Simulation summary

Compound; Symmetry; System; Functional; Remark; Result; experimental value
Sc₃HfN₄; No. 65; -; LAK; -; density of states within about 0.2 eV of the Fermi energy 0.137 states/eV per atom; -
ScPdGa; No. 187; -; SevenNet-l3i5 (machine-learned potential); -; "modulus of rigidity (Hill average) 19.57 GPa; aggregate Young's modulus Y (VRH) 55.36 GPa; energy per atom referenced to the Pnma structure 8.51 meV per atom; Poisson's ratio (Voigt–Reuss–Hill average) 0.415; polycrystalline P-wave velocity 4.408 km/s; S-wave velocity of the polycrystalline material 1.684 km/s"; -
Cd₃BeSe₄; No. 160; -; BEEF-vdW; -; volume 27.1 Å^3/atom; -
Zr₂MnS₄; No. 227; ferromagnetic configuration; DFT-LDA; -; total magnetic moment per atom 0.58 μB per atom; -
MoSeTe; C2/m; -; SevenNet-0 (machine-learned potential); doubtful: it includes the strain energy of another functional's geometry; formation energy -0.54 eV atom⁻¹; -
InGaS₃; No. 160; -; r2SCAN0; -; calculated electronic band gap 2.10 eV; InGaS3 (P61): band gap 2.73 eV (imaging spectroscopic ellipsometry)
Pb2SnZnTe4; P4/mmm; -; HSE06 hybrid DFT; -; calculated electronic band gap 0.00 eV; -
TiGa₇; No. 225; (001)-plane biaxial strain: -1%; HSE06 hybrid DFT; -; calculated electronic band gap 0.00 eV; -